trigonal TaTiHfN<sub>3</sub> (space group P3m1)
functional: optB88-vdW
density of states within about 0.4 eV of the Fermi level: 0.381 states/eV per atom

Ti3MoSi3Ge (space group Pm), -3% uniaxial strain along [100]
functional: DFT-PBEsol
remark: doubtful: it relaxed to a cell whose proportions differ from the given one's by over 8%
volume: 14.3 Å³/atom

SrCaTi2O6 (space group I-42m), at 4 GPa
functional: rigid-ion Morse (force field)
volume: 11.4 Å³/atom

tetragonal CuGaRbN<sub>2</sub> (space group P-4m2)
functional: SevenNet-0 (machine-learned potential)
remark: without LO-TO splitting
top optical phonon: 400 cm-1

tetragonal Co<sub>2</sub>CaSrO<sub>4</sub> (space group I4/mmm)
functional: DFT-PBE
lattice constant a: 5.424 Å
lattice constant c: 6.840 Å
density: 5.108 g/cm³
mean distance to the nearest neighbour: 2.081 Å
shortest distance from Ca to its first shell of neighbours: 2.569 Å
longest distance from Ca to its first shell of neighbours: 2.569 Å

tetragonal IrRu (space group P4/mmm), (001) biaxial strain, ε = +0.75%
functional: DFT-PBEsol
lattice constant a: 2.704 Å
lattice constant c: 3.780 Å
density: 17.62 g/cm³
mean distance to the nearest neighbour: 2.689 Å
shortest distance from Ru to its first shell of neighbours: 2.689 Å
longest distance from Ru to its first shell of neighbours: 2.704 Å

wurtzite BP (space group P6<sub>3</sub>mc), -1.5% axial strain in the [11-20] direction
functional: DFT-PBE
calculated smallest direct gap: 2.563 eV
lab value: BP (F-43m): smallest direct gap = 4.25 eV (film, photo- and electroreflectance)

AlW2 (space group Fmmm)
functional: MACE-MPA-0 (machine-learned potential)
remark: without LO-TO splitting
top optical phonon: 281 cm-1

orthorhombic Zr<sub>2</sub>NbO<sub>6</sub> (space group Immm)
functional: PBEsol+U
density of states within about 0.2 eV of the Fermi level: 0.644 states/eV per atom

orthorhombic SnO (space group Cmce)
functional: DFT (LDA)
volume: 16.8 Å³/atom
lab value: SnO (P4/nmm): volume = 17.48 Å³/atom (diffraction)

monoclinic HfSnSSe<sub>3</sub> (space group Pm)
functional: PBE+D3(BJ)
energy of formation: -0.87 eV/atom

monoclinic AgCu<sub>2</sub>Co (space group P2/m)
functional: DFT-PBE
net moment: 0.37 μB/atom

M'-YTaO4 (space group P2/c)
functional: HSE06@PBE
calculated band gap: 5.93 eV
lab value: optical gap = 5.1 eV (at an unstated temperature, from absorption and luminescence, on a powder)

orthorhombic V<sub>2</sub>TiHfO<sub>8</sub> (space group Cmm2)
functional: DFT-PBE
net moment: 0.17 μB/atom

monoclinic Sn<sub>5</sub>C<sub>3</sub> (space group Cm)
functional: DFT-r2SCAN
energy of formation: 0.91 eV/atom

IrPdNi2Si4 (space group Pm), +2% biaxial strain in the (010) plane
functional: DFT-PBEsol
longest distance from Ni to its first shell of neighbours: 2.836 Å
strain normal to the (010) plane: -3.070 %

GeSiO4 (space group Cmmm)
functional: DFT (LDA)
calculated band gap: 3.03 eV

GeTiO3 (space group Amm2)
functional: DFT-PBEsol
volume: 12.0 Å³/atom

tetragonal AgLiCs<sub>2</sub>Cl<sub>4</sub> (space group P4mm)
functional: PW91
mean electron mass: 0.39 m_e

orthorhombic tridymite (SiO2) (space group C2221)
functional: HSE06@PBE
calculated band gap: 7.33 eV
lab value: SiO2 (phase not stated): band gap = 9.0 eV (indirect)

V6Rh7Ga16 (space group Fm-3m)
functional: DFT-PBE
net moment: 0.43 μB/atom

Ga4Te2SeS (space group P3m1)
functional: PET-OMAD-S+D3(BJ) (machine-learned potential)
shear modulus (Hill average): 20.59 GPa
Young's modulus (Hill average): 52.11 GPa
elastic constant C11: 84.63 GPa
elastic constant C12: 25.51 GPa
elastic constant C13: 16.14 GPa
elastic constant C33: 57.06 GPa

K2NiF6 (space group Fm-3m)
functional: vdW-DF-cx
volume: 15.0 Å³/atom

CsScMo2O8 (space group P-3m1), +1% uniaxial strain along [1-100]
functional: HSEsol
calculated smallest direct gap: 5.069 eV

tetragonal InYN<sub>2</sub> (space group P4/mmm)
functional: PET-OMat-S (machine-learned potential)
remark: without LO-TO splitting
top optical phonon: 454 cm-1

hexagonal AlInCd<sub>2</sub>O<sub>5</sub> (space group P6<sub>3</sub>/mmc), cell parameters taken from Zn<sub>2</sub>InAlO<sub>5</sub>
functional: r²SCAN+D4
calculated smallest direct gap: 1.328 eV

LaZrBr2 (space group R3m), +1% biaxial strain in the (0001) plane
functional: SCAN
remark: doubtful: the average over energy may be far from the value at the Fermi level itself, and can even change the other way
density of states within about 0.2 eV of the Fermi level: 1.044 states/eV per atom

TaNbO5 (space group Pmm2), -3% uniaxial strain along [001]
functional: DFT-PBE
lattice constant a: 3.869 Å
lattice constant b: 13.14 Å
lattice constant c: 3.833 Å
density: 6.030 g/cm³
mean distance to the nearest neighbour: 1.912 Å
shortest distance from Ta to its first shell of neighbours: 1.906 Å

AlAs, +4.5% axial strain in the [001] direction
functional: DFT-PBE
remark: without LO-TO splitting
top optical phonon: 340 cm-1
lab value: unstrained AlAs (zinc blende, F-43m): highest zone-centre phonon = 363 cm⁻¹ (Raman)

monoclinic Ni<sub>2</sub>Pt<sub>2</sub>SiGe<sub>3</sub> (space group Pm), (001) biaxial strain, ε = +1.5%
functional: DFT-PBEsol
density of states within about 0.2 eV of the Fermi level: 0.320 states/eV per atom
energy relative to the unstrained cell: 4.352 meV/atom
mean in-plane stress, positive in tension: 3.325 GPa

orthorhombic ZrTe<sub>2</sub> (space group Cmce)
functional: DFT-HSE06
calculated band gap: 0.00 eV

2H-WSe<sub>2</sub>, (0001) biaxial strain, ε = +2.4%
functional: PET-OMat-S+D3(BJ) (machine-learned potential)
remark: without LO-TO splitting
top optical phonon: 298 cm-1
lab value: unstrained WSe2 (P63/mmc): highest zone-centre phonon = 310 cm⁻¹ (resonant Raman scattering)